Within r²SCAN, BaAgBi [P6₃/mmc] (pressure: 0.5 GPa) is found to have a change in volume of -1.341 %. Within GGA-PBE, rhodochrosite (MnCO₃) [R-3c] (ε_biax = -1% in the (10-10) plane) is found to have a theoretical smallest direct gap of 2.345 eV. Within GGA-PBE, CdHg₃Zn₂S₆ [P3m1] is found to have a volume of 24.5 Å³/atom. Within GGA-PBEsol, Al₃BN₄ [P-43m] (ε_biax = +1.2% in the (001) plane) is found to have a mean electron effective mass of 0.48 m_e. CoAgSnSb [Pmn2₁] was studied in r²SCAN, where its net magnetic moment equals 0.25 μB/atom. Within HSE06@PBE, MgZn₅O₆ [Cm] is found to have a theoretical smallest direct gap of 2.814 eV. In the lab, unstrained SiC (β (cubic, diamond-type), F-43m) shows a band gap of 2.2 eV. 3C-SiC [F-43m] (ε_biax = +1.5% in the (110) plane) was studied in GW (G0W0 from PBE), where its theoretical band gap equals 1.99 eV. ZrSnSSe3 [P3m1] (+2.4% biaxial strain in the (0001) plane) was studied in r2SCAN+D3(BJ), where its strain normal to the (0001) plane equals -1.483 %. Within MACE-MPA-0 (machine-learned potential), Ca₃Zr₃In₂C₂ [P-4m2] is found to have a lowest optical phonon at the zone centre (negative if imaginary) of -184.0 cm⁻¹. Within GGA-PBE, TiSi3O8 [C2/m] (remark: without LO-TO splitting) is found to have a highest zone-center phonon frequency of 862 cm-1. Experiment gives MgCr2O4 (I41/amd) a volume of 10.31 Å³/atom (diffraction). Within r²SCAN, MgCr₂O₄ [I4₁/amd] is found to have a volume of 10.4 Å³/atom. A two-dimensional structure of Sn₃S₂Se₄ (in-plane εxx = εyy = +0.8%) was studied in HSE, where its theoretical band gap equals 1.60 eV. Within CHGNet 0.3.0 (machine-learned potential), In2NP [P3m1] is found to have a volume of 20.7 Å³/atom. Within LDA, a two-dimensional structure of WSeTe (in-plane εxx = εyy = -0.5%) (remark: doubtful) is found to have an ionization energy of 5.54 eV. Ti₂VTa₂C₅ [R-3m] (ε_biax = +1.5% in the (0001) plane) was studied in PET-OMAD-S (machine-learned potential), where its volume equals 10.3 Å³/atom. In₂AuGaP₄ [Pmm2] (ε_biax = -2.4% in the (100) plane) was studied in PET-MAD-S 1.6 (machine-learned potential), where its volume equals 22.5 Å³/atom. Within HSE06@PBE, MgHgI₄ [P-4m2] (ε_biax = +0.75% in the (001) plane) is found to have a theoretical smallest direct gap of 2.672 eV. Within PET-OMat-S (machine-learned potential), NbSn₂Te₆ [C2/m] is found to have a bulk modulus of 30 GPa. Within PBE+D3, CaCO₃ [Pnma] (ε_biax = +0.8% in the (001) plane) is found to have a theoretical band gap of 4.74 eV. PdFe [R-3m] was studied in GGA-PBEsol, where its volume equals 13.2 Å³/atom. Cd2Sb2O7 [Fd-3m] (-3% biaxial strain in the (001) plane) was studied in GGA-PBE, where its volume equals 12.5 Å³/atom. Within GGA-PBEsol, Ba₂CuSe₃ [P-6] is found to have a volume of 38.0 Å³/atom. RuRhCo2 [P3m1] (+1.5% biaxial strain in the (0001) plane, other dimensions held) was studied in GGA-PBE, where its density of states within about 0.2 eV of the Fermi level equals 1.085 states/eV per atom, its mean Fermi velocity equals 3.519 10⁵ m/s, its spin polarisation near the Fermi level equals -12.23 % and its largest spin moment on one atom equals 1.804 μB. Within GGA-PBEsol, Sc₂InN₃ [P-3m1] (under biaxial strain of +2.4% in the (0001) plane, other dimensions fixed) is found to have a theoretical band gap of 1.05 eV.